La2FeAlO6 in #123 was studied in MACE-MPA-0 (machine-learned potential), where its shear modulus (Hill average) equals 103.1 GPa, its Young's modulus (Hill average) equals 259.4 GPa, its elastic constant C11 equals 307.1 GPa, its elastic constant C12 equals 111.7 GPa, its elastic constant C13 equals 116.7 GPa and its elastic constant C33 equals 300.2 GPa. Within r²SCAN, BaSi6N8 in #44 is found to have a mean electron effective mass of 1.11 electron masses. Within LDA, V6GaSn in #200 (spin polarization neglected) (remark: doubtful: it includes the strain energy of another functional's geometry) is found to have an energy relative to the ferromagnetic start of -0.40 meV per V atom. AlB2-type zirconium diboride was studied in PET-OMat-S (machine-learned potential), where its lowest optical phonon at the zone centre (negative if imaginary) equals 449.4 cm⁻¹. FeNi2TeO6 in #146 was studied in PBE (remark: not the ground state), where its lattice constant a equals 5.229 Å, its lattice constant c equals 13.92 Å, its density equals 5.998 g/cm³, its mean distance to the nearest neighbour equals 2.013 Å, its shortest distance from Fe to its first shell of neighbours equals 1.985 Å and its longest distance from Fe to its first shell of neighbours equals 2.215 Å. Si2GeSn in #156 (biaxial ε∥ = +2%, (0001) plane) was studied in PW91, where its calculated band gap equals 0.0 eV. GeCO4 in #5 was studied in PBE, where its calculated smallest direct gap equals 2.524 eV. Within PBE, CoNiSb6 in #12 (ε_biax = +2% in the (001) plane, all other strains zero) is found to have a density of states within about 0.4 eV of the Fermi level of 0.425 states/eV per atom, an energy relative to the unstrained cell of 10.44 meV/atom and a mean in-plane stress, positive in tension of 3.321 GPa. Within EAM (force field), FePt3Ni2 in #10 (biaxial ε∥ = +1.6%, (001) plane) is found to have an energy relative to the unstrained cell of 5.698 meV/atom and a mean in-plane stress, positive in tension of 4.450 GPa. Within PBEsol, CaTi3O6 in P4/mmm (on the lattice of BaTi3O6) is found to have a mean distance to the nearest neighbour of 2.088 Å and a mean distance from the Ca site to its 12 nearest neighbours of 2.785 Å. Within HSE06, orthorhombic perovskite lanthanum scandate (uniaxially strained by +4.5% along [100]) is found to have a calculated smallest direct gap of 5.735 eV. In experiments on unstrained LaScO3 (Pnma), the band gap is 6.0 eV (onset of optical conductivity). BaMnPAs in #139 (P = 2 GPa) was studied in MACE-MPA-0 (machine-learned potential), where its volume equals 21 Å³ per atom. Within PBE, TaSbO5 in Pm (+3.6% uniaxial strain along [010]) is found to have a lowest optical phonon at the zone centre (negative if imaginary) of -215.4 cm⁻¹. Within PBEsol, a freestanding sheet of Fe2SbPSe6 (lattice fixed to that of Mn2SbPSe6) is found to have a mean distance to the nearest neighbour of 2.346 Å, a height between the outermost atoms of 3.237 Å and a mean distance from the Fe site to its 6 nearest neighbours of 2.416 Å. PbSiGe2 in #115 (uniaxially strained by +2.4% along [100]) was studied in r²SCAN (remark: doubtful), where its density of states within about 0.2 eV of the Fermi level equals 0.058 states/eV per atom. Within PET-OMat-S (machine-learned potential), YInNi2O6 in #146 is found to have a bulk modulus of 109 GPa.